With DFT (PBE), we obtain for Mg2Hg (Pnma) a theoretical E_g of 0.00 eV. Measurements on Mg2Hg (phase not stated) find a band gap of 0 eV (a metal, no gap).
Calculations on AuBr3Rb (C2/m) with hybrid DFT (HSE06) yield a theoretical E_g of 0.85 eV.
Calculations on NaHfON (R-3m) with G0W0 with spin-orbit coupling yield a theoretical E_g of 5.11 eV.
With hybrid DFT (HSE06), we obtain for O3PbTh (P4/nmm) a theoretical E_g of 3.19 eV.
With r²SCAN+rVV10, we obtain for NaNbO8V2 (Pnma) a theoretical E_g of 2.79 eV.
Calculations on LaLu3O6 (R3) with r²SCANh yield a theoretical E_g of 5.45 eV.
With DFT (PBEsol), we obtain for Na2Se2Zn (Ibam) a theoretical E_g of 1.83 eV. When it is measured, the band gap is 2.9 eV (powder, diffuse reflectance).
With DFT (r2SCAN), we obtain for I4TlY (P21/c) a theoretical E_g of 3.12 eV.
With hybrid DFT (HSE06), we obtain for PdSe5Si2 (Amm2) a theoretical E_g of 1.62 eV.
Calculations on LaPtZn2 (Cmcm) (no spin) with DFT (r2SCAN) yield a theoretical E_g of 0.00 eV.
Calculations on Cu2KNbS4 (Ama2) with DFT (r2SCAN) yield a theoretical E_g of 1.94 eV.
With r²SCAN+U, we obtain for CrF7Rb3 (P4/mbm) a theoretical E_g of 1.04 eV.
With hybrid DFT (HSE06), we obtain for BeNi2O5 (P3m1) a theoretical E_g of 1.48 eV.
Calculations on AsRb4Te4 (P3) with r²SCAN+rVV10 yield a theoretical E_g of 1.00 eV.
Calculations on Hg4S3 (C2) with HSE06+D3 yield a theoretical E_g of 1.84 eV.
Calculations on RbCdAs (P63/mmc) with HSEsol yield a theoretical E_g of 0.42 eV.
With DD-r²SCANH with spin-orbit coupling, we obtain for Cd2F13LiTe2 (P1) a theoretical E_g of 8.54 eV.
Calculations on cubic antiperovskite Ca3OPb with DFT (PBE) yield a theoretical E_g of 0.00 eV.
Calculations on Cu2KNaO4 (Pmmn) with hybrid DFT (HSE06) yield a theoretical E_g of 2.71 eV.
With hybrid DFT (HSE06), we obtain for Au2CsSb (I41/amd) a theoretical E_g of 1.71 eV.
Calculations on Ca(OH)Cl (P63mc) with DFT (r2SCAN) yield a theoretical E_g of 6.13 eV.
With an optimally tuned hybrid with spin-orbit coupling, we obtain for Ruddlesden–Popper Cs2SnI2Cl2 (I4/mmm) a theoretical E_g of 2.80 eV. As measured, it has an optical gap of 2.62 eV.
Calculations on CuH4Ni2O10Sb2 (P21/c) with hybrid DFT (HSE06) yield a theoretical E_g of 3.45 eV.
Calculations on AgAuCl6Cs2 (I4cm) with hybrid DFT (HSE06) yield a theoretical E_g of 2.21 eV.